Computed values

crystal	symmetry	theory	average volume per atom [Å³/atom]	measured
zincblende silicon carbide	-	HSE06	10.3	volume = 10.35 Å³/atom (diffraction)
La2C	R-3m	optB86b-vdW	26.9	-
Ta4BeB3	Pmm2, orthorhombic	r2SCAN	11.6	-
PrRhAl	Pnma, orthorhombic	r2SCAN	20.6	-
NaPt4S8	R-3m, rhombohedral	r2SCAN+rVV10	21.5	-
ZrTi2C2	R-3m, rhombohedral	LDA	12.8	-
AlGeTe3	R-3, rhombohedral	r2SCAN+rVV10	29.5	-
chromium uranate	Pbcn, orthorhombic	HSE06	12.1	volume = 12.09 Å³/atom (diffraction)